Calculated properties

DFT-HSE06 run on Cs2 O3 Zr1 [Cmcm] finished: calculated smallest direct gap = 5.42 eV, density ρ = 5.13 g/cm^3, decomposition energy ΔEd (compound minus competing phases) = -57 meV/atom; vs observed: density = 5.2 g/cm³ (orthorhombic, theoretical (X-ray) density)
a fit to the RPA's screening (on r²SCAN's bands) run on BaMg2N2 [P-3m1] finished: range-separation parameter of the model dielectric function = 1.28 Å⁻¹
DFT-r2SCAN run on Ga1 Te1 Y1 [P-3m1] finished: G-modulus = 15 GPa, Young modulus = 38 GPa
DFT-r2SCAN run on Ba6Ca6Mg(CO3)13 [R3] finished: bulk modulus K = 64 GPa
r²SCAN+rVV10 run on Na1 Nb1 S6 [Cc] finished: formation energy from the elements = -0.68 eV per atom
DFT-PBEsol run on B3 La3 N1 [P-1] finished: density ρ = 5.96 g/cm^3, decomposition energy ΔEd (compound minus competing phases) = 77 meV/atom, density of states at the Fermi level = 0.52 per eV per atom
QSGW with the vertex run on Rb1 Sc1 Te2 [R-3m] finished: vertex-corrected QSGW band gap = 1.91 eV, Eg^dir (QSGW + vertex) = 2.57 eV
PBEsol ΔSCF, scaled to measurement run on Gd3O(CO3)3(OH) [C2], site: Gd6 finished: energy of the first 4f→5d absorption band of Ce³⁺ = 3.56 eV, Ce³⁺ 5d → 4f emission band position = 2.72 eV
DFT-r2SCAN run on Ga5 O12 Tl3 [Ia-3d] finished: density ρ = 8.16 g/cm^3, decomposition energy ΔEd (compound minus competing phases) = 17 meV/atom, cohesion energy = 4.31 eV per atom
DFT-r2SCAN run on Re4 Ta2 Ti1 W3 [R-3m] finished: formation energy from the elements = -0.32 eV per atom
DFT-r2SCAN run on Pr1 Ru2 Si2 [I4/mmm] finished: electrical resistivity due to phonon scattering at 300 K in the direction of highest conductivity, calculated with r²SCAN = 9.31 μΩ cm, r2SCAN electrical resistivity anisotropy ratio (max/min) = 2.13, ρph(77 K) from Ziman's formula with r2SCAN = 1.95 μΩ cm, r2SCAN relative temperature coefficient of the electron-phonon resistivity, d(ln ρ)/dT, at 300 K = 0.382 % per K, τ_Drude (300 K, r2SCAN) = 15.7 fs, r2SCAN plasma frequency = 4.65 eV
DFT-r2SCAN run on Cu1 In36 Na1 Ni17 Sn5 [P1], (0 1 0) face (remark: on the NaIn3 side of (010), with the saddle 0.20 eV below the gas) finished: Ea(H2(g) dissociative adsorption, r2SCAN) = 0 eV
DFT-r2SCAN run on Hf1 Mn1 P1 [P-62m] finished: density ρ = 10.13 g/cm^3, cohesion energy = 5.33 eV per atom, density of states at the Fermi level = 0.426 per eV per atom
r²SCAN+rVV10 run on Al1 Pd1 Te2 [I-42d] finished: average volume per atom = 28.1 Å3/atom
SCAN run on C6 Cr3 Sb1 Sn1 Te2 [P3m1] finished: net spin moment = 0.00 μ_B/atom
r²SCAN+U run on Co2O3 [I41/amd], (001) surface (remark: with the H2O split) finished: E_ads(H2O) on a metal or metalloid ion = -0.86 eV, H2O adsorption energy minus NH3 adsorption energy on a metal/metalloid cation = 0.37 eV